Simulation summary

Crystal; Space group; Case; Functional; Remark; Result; experimental value
SrPb3S4; R-3m; uniaxial [1-100] strain of -1%; r²SCAN+rVV10; -; "energy relative to the unstrained cell 0.538 meV/atom; uniaxial stress, positive in tension -0.643 GPa"; -
AgCd2AlTe4; I-42m; at 4.5 GPa; PBEsol; -; lowest optical phonon at the zone centre (negative if imaginary) 13.45 cm⁻¹; -
CsKCaBrI3; Imm2; -; HISS; -; lowest optical phonon at the zone centre (negative if imaginary) -42.33 cm⁻¹; -
barium orthosilicate; Fddd; keeping the Sr2SiO4 lattice; r²SCAN+D3(BJ)-ATM; -; calculated smallest direct gap 5.106 eV; -
SrMg2In2; I4/mmm; -; r2SCAN; -; formation energy -0.25 eV per atom; -
sodium cadmium phosphate; I-4; +3% equibiaxial strain in (100), other strain components zero; r²SCAN+D3(BJ); -; "mean electronic relative permittivity 2.417; long-wavelength refractive index (mean over directions) 1.555"; -
silver arsenate; P-43n; -; r2SCAN; -; volume 14.5 Å³ per atom; volume 14.31 Å³/atom (diffraction)
Ba6InGaO10; I-42m; -1.5% (001) biaxial strain; OFR2; -; density of states within about 0.4 eV of the Fermi level 1.066 states/eV per atom; -
BaSrSe2O6; R-3; -; SCAN+rVV10; -; volume 17.6 Å³ per atom; -
WZ indium arsenide; -; -3% (0001) biaxial strain; sX-LDA; -; calculated smallest direct gap 0.155 eV; InAs (wurtzite, P63mc): band gap 0.44 eV (nanostructure, 300 K, polarized photocurrent spectroscopy)
InSn; P4/mmm; external pressure of 4 GPa; PBEsol; -; "density of states within about 0.2 eV of the Fermi level 0.478 states/eV per atom; mean Fermi velocity 12.27 10⁵ m/s"; -
CuAl2-type Ta2Ni; I4/mcm; -2% (100) biaxial strain; r2SCAN; -; calculated band gap 0.00 eV; unstrained Ta2Ni (C16, I4/mcm): band gap 0 eV (a metal, no gap)
Sr2Mg2SeS3; Pmm2; -; optB88-vdW; -; hole mass (harmonic mean over directions) 0.579 m_e; -
GeSiO4; I41md; -; TASK; -; calculated band gap 5.04 eV; -
In2Al3N5; R3m; -; PBEsol; doubtful; static dielectric constant 10.5; -
Zn2Sb; P6_3/mmc; keeping the Au2Sb lattice; PBEsol; -; resistivity times mean free path, ρλ (along c) 6.515 10⁻¹⁶ Ω m²; -
Nb4N2PAs; P-6m2; -; LDA; -; calculated band gap 0.00 eV; -
CaAl2SiSn; P3m1; -; PET-OMAD-S (machine-learned potential); without LO-TO splitting; highest zone-center phonon frequency 330 cm⁻¹; -
SrAg2GeS4; I222; -; HISS+SOC; -; mean electron effective mass 0.24 electron masses; -
BaNi2P2; I4/mmm; external pressure of 4.5 GPa; AM05; -; density of states within about 0.2 eV of the Fermi level 0.719 states/eV per atom; -
Na2PtSe2; Cmc2_1; under uniaxial strain of +2.4% in the [010] direction, other dimensions fixed; evGW@r²SCAN; -; calculated smallest direct gap 2.889 eV; -
LiHTe; Ama2; -; r²SCAN+D4; -; static dielectric constant 5.4; -
Ag3TaS3Se; R3m; -; HSE06; -; mean electron effective mass 0.53 electron masses; -
CaSc2TiO6; R3; -; AM05; -; hole mass (harmonic mean over directions) 1.975 m_e; -
Zn2SeS; P-4m2; m/n superlattice, m = 1, n = 1; PET-OMat-S (machine-learned potential); -; "mean lattice thermal conductivity at 300 K 15.76 W/(m K); lattice thermal conductivity across the c axis at 300 K 16.31 W/(m K); lattice thermal conductivity along the c axis at 300 K 14.66 W/(m K); mean lattice thermal conductivity at 300 K with a single isotope of each element 16.48 W/(m K)"; -
LaSeO3H; P21/m; -; r²SCAN+D4; without LO-TO splitting; highest zone-center phonon frequency 1150 cm⁻¹; -
CoAuP; P4/nmm; -; PBEsol; -; formation energy -0.20 eV per atom; -
zirconium diselenide; P2_1/m; -; HISS; -; volume 23.3 Å³ per atom; -
Cu3AsSe3S; R3m; -; PET-OMat-S (machine-learned potential); -; formation energy -0.16 eV per atom; -
Pb2ZnO3; Immm; -; r2SCAN; without LO-TO splitting; highest zone-center phonon frequency 507 cm⁻¹; -
zinc blende mercury selenide; -; -1% (110) biaxial strain; PET-OMat-S (machine-learned potential); without LO-TO splitting; highest zone-center phonon frequency 119 cm⁻¹; unstrained HgSe (F-43m): highest zone-centre phonon 133 cm⁻¹ (90 K, Raman scattering)
TiCrN2; P4/mmm; -; HSE06; -; calculated band gap 0.00 eV; -